Calculated properties

[DFT-r2SCAN] hexagonal ScTe (scandium monotelluride) (No. 194), +1.5% biaxial strain in the (10-10) plane: c lattice constant = 13.96 angstrom, crystal density = 5.556 g/cm^3, avg. NN distance rNN = 2.925 angstrom, d_min(Te–first shell) = 2.906 angstrom, maximum first-shell bond length around tellurium = 3.005 angstrom, ε⊥ (normal to the (101̄0) plane) = -1.455 %; vs expt.: unstrained ScTe (P63/mmc): a = 4.097, c = 13.602 Å (293 K, diffraction); unstrained ScTe (hexagonal, P63/mmc): density = 5.65 g/cm³ (298 K)
[r²SCAN+rVV10] trigonal Li₂TcF₆ (No. 164) (remark: doubtful: the average over energy may be far from the value at the Fermi level itself, and can even change the other way): density of states within about 0.2 eV of the Fermi energy = 1.756 states/eV per atom
[HSE12s] EuZn (Pnma), on the lattice of EuAg: density of states within about 0.4 eV of the Fermi energy = 0.750 states/eV per atom, near-EF spin polarization = 22.46 %, largest atomic spin magnetic moment = 7.101 Bohr magnetons
[DFT-r2SCAN] Hf6PtSn (P-3), +4.5% biaxial strain in the (0001) plane, other dimensions held: density of states within about 0.4 eV of the Fermi energy = 0.824 states/eV per atom, ΔE vs. the undeformed cell = 68.84 meV per atom, average of the two in-plane principal stresses (tension taken as positive) = 10.78 GPa
[HSE12] orthorhombic Hf₄Zr₂FeAs₂ (No. 38): calculated bandgap energy = 0.00 eV
[PET-OMat-S (machine-learned potential)] ScSiGe (Cmcm): bulk modulus B = 79 GPa
[DFT-r2SCAN] tetragonal Sc₅GaTe₄ (No. 87), at 1 GPa: length of lattice vector a = 9.207 angstrom, c lattice constant = 5.784 angstrom, crystal density = 5.452 g/cm^3, avg. NN distance rNN = 2.784 angstrom, d_min(Ga–first shell) = 2.664 angstrom, maximum first-shell bond length around gallium = 2.892 angstrom
[PET-MAD-S 1.6 (machine-learned potential)] rhombohedral BaSrSeTe (No. 160) (remark: without LO-TO splitting): highest phonon wavenumber at q = 0 (without LO–TO splitting) = 142 cm-1
[MACE-MPA-0 (machine-learned potential)] B20 manganese silicide (No. 198), +1.5% uniaxial strain along [001], other dimensions held: ΔE vs. the undeformed cell = 2.712 meV per atom, uniaxial stress (tension positive) = 4.827 GPa
[SevenNet-0 (machine-learned potential)] rhombohedral PdPt₂Sb₂ (No. 166), -1% uniaxial strain along [11-20]: volume = 20.5 Å³/atom
[SG4] rhombohedral SrBi₂TiO₆ (No. 146), at 12 GPa: hole effective mass mh* harmonically averaged over directions = 2.590 mₑ
[GW (G0W0@r²SCAN)] Li9BiSb2 (Immm), +1.5% biaxial strain in the (001) plane, other dimensions held: calculated direct band gap = 1.313 eV
[PET-OMat-S (machine-learned potential)] tetragonal caesium superoxide, +2.4% biaxial strain in the (001) plane, other dimensions held: lowest zone-center optical phonon frequency (negative if imaginary) = 78.10 cm-1
[DFT-r2SCAN] monoclinic La₃Ru₂Ge₃ (No. 12): volume = 23.6 Å³/atom
[DFT-PBEsol] MgCdZn2S4 (I-4m2): density of states within about 0.2 eV of the Fermi energy = 0.074 states/eV per atom
[PBEsol+SOC] tetragonal FeNi₂Ga (No. 123): magnetization M = 0.76 μB per atom; vs expt.: FeNi2Ga (orthorhombic martensite): saturation moment per atom = 0.792 μB (5 K)
[PET-OMat-S (machine-learned potential)] trigonal NiCu₂ (No. 164): enthalpy of formation = 0.00 eV/atom
[evGW0@r²SCAN] triclinic C₈H₁₀N₂O₆ (No. 1), at 1.5 GPa: calculated direct band gap = 6.409 eV
[DFT (LDA)] orthorhombic Ti₃TaC₃ (No. 63): density of states within about 0.4 eV of the Fermi energy = 0.375 states/eV per atom
[PBEsol+SOC] LuMnOTe2 (C2/m): magnetization M = 0.78 μB per atom
[DFT-PBEsol] Mg2ZrTiPd4Bi4 (I-4): volume = 21.8 Å³/atom
[rev-vdW-DF2] tetragonal WSiSe (No. 129): volume = 17.4 Å³/atom
[HSE12] Rh5Al3 (Cmmm), +1% biaxial strain in the (010) plane: calculated bandgap energy = 0.00 eV
[rev-vdW-DF2] rhombohedral CaSbSe₃ (No. 148): CBM effective mass = 0.64 mₑ
[BEEF-vdW] orthorhombic IrCoRhAl₄ (No. 38), +1% biaxial strain in the (001) plane: volume = 14.7 Å³/atom
[MS0] trigonal Hf₂Pt₂Se₇Te (No. 156) (remark: doubtful: it includes the strain energy of another functional's geometry): enthalpy of formation = -0.87 eV/atom
[DFT-PBEsol] monoclinic Ag₄PtCu₃ (No. 12): density of states within about 0.2 eV of the Fermi energy = 0.269 states/eV per atom
[DFT-r2SCAN] rhombohedral VTa₂SiC₄ (No. 160): crystal density = 10.12 g/cm^3, avg. NN distance rNN = 2.113 angstrom, length of lattice vector a = 3.033 angstrom, c lattice constant = 30.22 angstrom, mean distance between the vanadium site and the 6 closest atoms = 2.145 angstrom
[DFT-r2SCAN] tetragonal PdTa₂O₆ (No. 113): E − E(P42/mnm ordering) = 2.428 meV per atom
[SevenNet-l3i5 (machine-learned potential)] rhombohedral Zr₂Co₃Ni (No. 166): bulk modulus B = 176 GPa
[DFT-HSE06] zincblende magnesium telluride: length of lattice vector a = 6.458 angstrom, crystal density = 3.746 g/cm^3, avg. NN distance rNN = 2.796 angstrom, d_min(Te–first shell) = 2.796 angstrom, maximum first-shell bond length around tellurium = 2.796 angstrom; vs expt.: a = 6.42 Å (zincblende); MgTe (wurtzite, P63mc): density = 3.85 g/cm³
[DFT-HSE06] cubic Ba₂IrO₆ (No. 225), +3% biaxial strain in the (110) plane: volume = 15.7 Å³/atom